Task: estimate the r2SCAN+rVV10 result for monoclinic GeKNdS$_4$ (space group P2$_1$, monoclinic) (at a temperature of 300 K).
Answer: lattice thermal conductivity κ$_L$ 0.96 W/(m·K), phonon thermal conductivity of the isotopically pure crystal 0.97 W/(m·K), lattice contribution to the thermal conductivity with 100 nm grains 0.78 W/(m·K), lattice heat diffusivity 0.65 mm²/s, volumetric heat capacity at constant volume 1.47 MJ/(m³ K) and anharmonic phonon line width in % of frequency (heat-capacity-weighted average) 3.2

Task: estimate the r2SCAN result for orthorhombic CaO$_8$TeZr$_2$ (space group Cmmm, orthorhombic) (at a temperature of 300 K).
Answer: a-axis lattice thermal conductivity 12 W/(m·K), lattice contribution to the b-axis thermal conductivity 8.7 W/(m·K) and κ$_L$,c 10 W/(m·K)

Task: estimate the r2SCAN+rVV10 result for rhombohedral Se$_2$Sn (space group R-3m, rhombohedral) (at a temperature of 300 K).
Answer: lattice thermal conductivity κ$_L$ 7.2 W/(m·K), phonon thermal conductivity of the isotopically pure crystal 7.4 W/(m·K), lattice contribution to the thermal conductivity with 100 nm grains 4.7 W/(m·K), lattice heat diffusivity 4.9 mm²/s, volumetric heat capacity at constant volume 1.48 MJ/(m³ K) and anharmonic phonon line width in % of frequency (heat-capacity-weighted average) 1.5
Measurements on Se2Sn (P-3m1) find a thermal conductivity of 6.9 W/(m K) (single crystal, in the basal plane, 300 K, laser flash).

Q: What does r2SCAN give for cubic MgS$_4$Zn$_3$ (space group P-43m, cubic) (at a temperature of 600 K)?
A: The lattice thermal conductivity κ$_L$ is 8.2 W/(m·K), the phonon thermal conductivity of the isotopically pure crystal is 8.3 W/(m·K), the lattice contribution to the thermal conductivity with 100 nm grains is 4.0 W/(m·K), the lattice heat diffusivity is 4.2 mm²/s, the volumetric heat capacity at constant volume is 1.98 MJ/(m³ K) and the anharmonic phonon line width in % of frequency (heat-capacity-weighted average) is 3.2.

Q: What does r2SCAN give for SrMg2CrN4 (space group Pmn21) (at 300 K)?
A: The lattice thermal conductivity κ$_L$ is 7.0 W/(m·K), the phonon thermal conductivity of the isotopically pure crystal is 7.1 W/(m·K), the lattice contribution to the thermal conductivity with 100 nm grains is 4.2 W/(m·K), the lattice heat diffusivity is 3.2 mm²/s, the volumetric heat capacity at constant volume is 2.21 MJ/(m³ K) and the anharmonic phonon line width in % of frequency (heat-capacity-weighted average) is 1.5.

Task: estimate the r2SCAN result for monoclinic BiIrP (space group P2$_1$/c, monoclinic) (at a temperature of 600 K).
Answer: a-axis lattice thermal conductivity 9.6 W/(m·K), lattice contribution to the b-axis thermal conductivity 11 W/(m·K) and κ$_L$,c 10 W/(m·K)

Q: What does r2SCAN+U give for kutnahorite (C$_2$CaMnO$_6$) (at a temperature of 600 K)?
A: The lattice thermal conductivity κ$_L$ is 2.4 W/(m·K), the phonon thermal conductivity of the isotopically pure crystal is 2.4 W/(m·K), the lattice contribution to the thermal conductivity with 100 nm grains is 2.2 W/(m·K), the lattice heat diffusivity is 0.79 mm²/s, the volumetric heat capacity at constant volume is 3.06 MJ/(m³ K) and the anharmonic phonon line width in % of frequency (heat-capacity-weighted average) is 5.7.

Q: What does r2SCAN+rVV10 give for orthorhombic Rb$_2$S$_5$Th$_2$ (space group Cmce, orthorhombic) (at a temperature of 300 K)?
A: The a-axis lattice thermal conductivity is 0.91 W/(m·K), the lattice contribution to the b-axis thermal conductivity is 2.0 W/(m·K) and the κ$_L$,c is 2.1 W/(m·K).

Q: What does r2SCAN give for RbTi2(PO4)3 (space group R-3c) (at 600 K)?
A: The a-axis lattice thermal conductivity is 1.5 W/(m·K), the lattice contribution to the b-axis thermal conductivity is 1.5 W/(m·K) and the κ$_L$,c is 1.7 W/(m·K).

Task: estimate the r2SCAN result for monoclinic B$_2$Ba$_2$CaS$_6$ (space group C2/m, monoclinic) (at a temperature of 300 K).
Answer: lattice thermal conductivity κ$_L$ 1.3 W/(m·K), phonon thermal conductivity of the isotopically pure crystal 1.3 W/(m·K), lattice contribution to the thermal conductivity with 100 nm grains 0.99 W/(m·K), lattice heat diffusivity 0.91 mm²/s, volumetric heat capacity at constant volume 1.44 MJ/(m³ K) and anharmonic phonon line width in % of frequency (heat-capacity-weighted average) 3.6

Task: estimate the r2SCAN+U result for rhombohedral Co$_2$InO$_6$Sn (space group R3, rhombohedral) (at a temperature of 300 K).
Answer: lattice thermal conductivity κ$_L$ 14 W/(m·K), phonon thermal conductivity of the isotopically pure crystal 14 W/(m·K), lattice contribution to the thermal conductivity with 100 nm grains 6.6 W/(m·K), lattice heat diffusivity 4.7 mm²/s, volumetric heat capacity at constant volume 2.87 MJ/(m³ K) and anharmonic phonon line width in % of frequency (heat-capacity-weighted average) 1.2

Q: What does r2SCAN give for monoclinic InO$_6$RuSr$_2$ (space group P2$_1$/c, monoclinic) (at a temperature of 300 K)?
A: The lattice thermal conductivity κ$_L$ is 3.6 W/(m·K), the phonon thermal conductivity of the isotopically pure crystal is 3.6 W/(m·K), the lattice contribution to the thermal conductivity with 100 nm grains is 2.7 W/(m·K), the lattice heat diffusivity is 1.4 mm²/s, the volumetric heat capacity at constant volume is 2.59 MJ/(m³ K) and the anharmonic phonon line width in % of frequency (heat-capacity-weighted average) is 2.9.

Q: What does r2SCAN+rVV10 give for orthorhombic MgTe$_2$Zn (space group Pmn2$_1$, orthorhombic) (at a temperature of 300 K)?
A: The a-axis lattice thermal conductivity is 12 W/(m·K), the lattice contribution to the b-axis thermal conductivity is 10 W/(m·K) and the κ$_L$,c is 10 W/(m·K).

Q: What does r2SCAN+U give for tetragonal AlMoO$_6$V (space group P4$_2$nm, tetragonal) (at a temperature of 300 K)?
A: The lattice thermal conductivity κ$_L$ is 7.1 W/(m·K), the phonon thermal conductivity of the isotopically pure crystal is 7.2 W/(m·K), the lattice contribution to the thermal conductivity with 100 nm grains is 5.0 W/(m·K), the lattice heat diffusivity is 2.4 mm²/s, the volumetric heat capacity at constant volume is 2.99 MJ/(m³ K) and the anharmonic phonon line width in % of frequency (heat-capacity-weighted average) is 3.3.

Q: What does r2SCAN give for triclinic BaP$_{10}$Si$_7$ (space group P1, triclinic) (at a temperature of 300 K)?
A: The lattice thermal conductivity κ$_L$ is 4.7 W/(m·K), the phonon thermal conductivity of the isotopically pure crystal is 4.7 W/(m·K), the lattice contribution to the thermal conductivity with 100 nm grains is 2.6 W/(m·K), the lattice heat diffusivity is 2.9 mm²/s, the volumetric heat capacity at constant volume is 1.65 MJ/(m³ K) and the anharmonic phonon line width in % of frequency (heat-capacity-weighted average) is 0.70.

Task: estimate the r2SCAN result for monoclinic CrNdOSe$_2$ (space group C2/m, monoclinic) (at a temperature of 300 K).
Answer: lattice thermal conductivity κ$_L$ 6.5 W/(m·K), phonon thermal conductivity of the isotopically pure crystal 6.9 W/(m·K), lattice contribution to the thermal conductivity with 100 nm grains 4.6 W/(m·K), lattice heat diffusivity 3.2 mm²/s, volumetric heat capacity at constant volume 2.01 MJ/(m³ K) and anharmonic phonon line width in % of frequency (heat-capacity-weighted average) 0.84

Task: estimate the r2SCAN result for hexagonal Mn3Sn (space group P63/mmc) (at 300 K) (remark: metallic, and in good metals electrons carry most of the heat; the lattice part leaves out scattering by electrons, so may be too high).
Answer: a-axis lattice thermal conductivity 4.9 W/(m·K), lattice contribution to the b-axis thermal conductivity 4.9 W/(m·K) and κ$_L$,c 6.7 W/(m·K)

Task: estimate the r2SCAN result for rhombohedral Cu$_3$STe$_3$V (space group R3m, rhombohedral) (at a temperature of 600 K).
Answer: lattice thermal conductivity κ$_L$ 3.0 W/(m·K), phonon thermal conductivity of the isotopically pure crystal 3.0 W/(m·K), lattice contribution to the thermal conductivity with 100 nm grains 1.9 W/(m·K), lattice heat diffusivity 1.8 mm²/s, volumetric heat capacity at constant volume 1.69 MJ/(m³ K) and anharmonic phonon line width in % of frequency (heat-capacity-weighted average) 3.6

Q: What does r2SCAN give for rhombohedral F$_6$SnZn (space group R-3, rhombohedral) (at a temperature of 600 K)?
A: The lattice thermal conductivity κ$_L$ is 2.6 W/(m·K), the phonon thermal conductivity of the isotopically pure crystal is 2.6 W/(m·K), the lattice contribution to the thermal conductivity with 100 nm grains is 2.4 W/(m·K), the lattice heat diffusivity is 0.89 mm²/s, the volumetric heat capacity at constant volume is 2.97 MJ/(m³ K) and the anharmonic phonon line width in % of frequency (heat-capacity-weighted average) is 7.5.

Task: estimate the r2SCAN+U result for CoAsO4 (space group I41md) (at 600 K).
Answer: a-axis lattice thermal conductivity 12 W/(m·K), lattice contribution to the b-axis thermal conductivity 12 W/(m·K) and κ$_L$,c 23 W/(m·K)

Task: estimate the r2SCAN+rVV10 result for monoclinic Ba$_3$Mg$_2$Sb$_4$ (space group C2/m, monoclinic) (at a temperature of 600 K) (remark: metallic, and in good metals electrons carry most of the heat; the lattice part leaves out scattering by electrons, so may be too high).
Answer: lattice thermal conductivity κ$_L$ 1.0 W/(m·K), phonon thermal conductivity of the isotopically pure crystal 1.0 W/(m·K), lattice contribution to the thermal conductivity with 100 nm grains 0.86 W/(m·K), lattice heat diffusivity 0.87 mm²/s, volumetric heat capacity at constant volume 1.17 MJ/(m³ K) and anharmonic phonon line width in % of frequency (heat-capacity-weighted average) 3.2

Q: What does r2SCAN+rVV10 give for KHo2CuSe4 (space group Cmcm) (300 K)?
A: The lattice thermal conductivity κ$_L$ is 2.3 W/(m·K), the phonon thermal conductivity of the isotopically pure crystal is 2.3 W/(m·K), the lattice contribution to the thermal conductivity with 100 nm grains is 1.6 W/(m·K), the lattice heat diffusivity is 1.4 mm²/s, the volumetric heat capacity at constant volume is 1.61 MJ/(m³ K) and the anharmonic phonon line width in % of frequency (heat-capacity-weighted average) is 2.1.

Q: What does r2SCAN give for monoclinic AgNa$_2$O$_7$P$_2$ (space group C2/c, monoclinic) (at a temperature of 300 K)?
A: The lattice thermal conductivity κ$_L$ is 1.6 W/(m·K), the phonon thermal conductivity of the isotopically pure crystal is 1.6 W/(m·K), the lattice contribution to the thermal conductivity with 100 nm grains is 1.3 W/(m·K), the lattice heat diffusivity is 0.74 mm²/s, the volumetric heat capacity at constant volume is 2.16 MJ/(m³ K) and the anharmonic phonon line width in % of frequency (heat-capacity-weighted average) is 4.1.

Task: estimate the r2SCAN+rVV10 result for orthorhombic SiP2 (space group Pbam) (at 300 K).
Answer: a-axis lattice thermal conductivity 12 W/(m·K), lattice contribution to the b-axis thermal conductivity 2.4 W/(m·K) and κ$_L$,c 94 W/(m·K)

Q: What does r2SCAN+rVV10 give for orthorhombic CdCu$_2$GeSe$_2$Te$_2$ (space group Fmm2, orthorhombic) (at a temperature of 300 K)?
A: The a-axis lattice thermal conductivity is 4.1 W/(m·K), the lattice contribution to the b-axis thermal conductivity is 3.9 W/(m·K) and the κ$_L$,c is 3.1 W/(m·K).

Q: What does r2SCAN+rVV10 give for Ba3LaS4 (space group P2/c) (at 600 K) (remark: metallic, and in good metals electrons carry most of the heat; the lattice part leaves out scattering by electrons, so may be too high)?
A: The a-axis lattice thermal conductivity is 3.6 W/(m·K), the lattice contribution to the b-axis thermal conductivity is 3.6 W/(m·K) and the κ$_L$,c is 3.7 W/(m·K).

Q: What does r2SCAN give for monoclinic CeHo$_3$S$_6$ (space group P2$_1$/m, monoclinic) (at a temperature of 300 K)?
A: The a-axis lattice thermal conductivity is 2.5 W/(m·K), the lattice contribution to the b-axis thermal conductivity is 4.3 W/(m·K) and the κ$_L$,c is 3.3 W/(m·K).

Q: What does r2SCAN give for orthorhombic Na$_2$O$_3$Si (space group Cmc2$_1$, orthorhombic) (at a temperature of 300 K)?
A: The lattice thermal conductivity κ$_L$ is 5.7 W/(m·K), the phonon thermal conductivity of the isotopically pure crystal is 5.7 W/(m·K), the lattice contribution to the thermal conductivity with 100 nm grains is 4.2 W/(m·K), the lattice heat diffusivity is 2.4 mm²/s, the volumetric heat capacity at constant volume is 2.37 MJ/(m³ K) and the anharmonic phonon line width in % of frequency (heat-capacity-weighted average) is 2.6.

Q: What does r2SCAN give for orthorhombic Rh$_5$Ti$_3$ (space group Pbam, orthorhombic) (at a temperature of 600 K) (remark: metallic, and in good metals electrons carry most of the heat; the lattice part leaves out scattering by electrons, so may be too high)?
A: The a-axis lattice thermal conductivity is 2.7 W/(m·K), the lattice contribution to the b-axis thermal conductivity is 1.9 W/(m·K) and the κ$_L$,c is 2.2 W/(m·K).

Q: What does r2SCAN give for monoclinic Ca$_2$GaO$_6$Sb (space group P2$_1$/c, monoclinic) (at a temperature of 300 K)?
A: The lattice thermal conductivity κ$_L$ is 6.7 W/(m·K), the phonon thermal conductivity of the isotopically pure crystal is 6.7 W/(m·K), the lattice contribution to the thermal conductivity with 100 nm grains is 4.8 W/(m·K), the lattice heat diffusivity is 2.4 mm²/s, the volumetric heat capacity at constant volume is 2.82 MJ/(m³ K) and the anharmonic phonon line width in % of frequency (heat-capacity-weighted average) is 1.9.

Q: What does r2SCAN give for orthorhombic Al$_3$Ni$_5$ (space group Cmmm, orthorhombic) (at a temperature of 600 K) (remark: metallic, and in good metals electrons carry most of the heat; by r2SCAN, their part is 59 W/(m K) at 300 K; the lattice part leaves out scattering by electrons, so may be too high)?
A: The lattice thermal conductivity κ$_L$ is 5.9 W/(m·K), the phonon thermal conductivity of the isotopically pure crystal is 6.0 W/(m·K), the lattice contribution to the thermal conductivity with 100 nm grains is 4.9 W/(m·K), the lattice heat diffusivity is 1.7 mm²/s, the volumetric heat capacity at constant volume is 3.54 MJ/(m³ K) and the anharmonic phonon line width in % of frequency (heat-capacity-weighted average) is 2.7.

Task: estimate the r2SCAN result for orthorhombic BeS$_2$Zn (space group Pna2$_1$, orthorhombic) (at a temperature of 300 K).
Answer: a-axis lattice thermal conductivity 18 W/(m·K), lattice contribution to the b-axis thermal conductivity 18 W/(m·K) and κ$_L$,c 20 W/(m·K)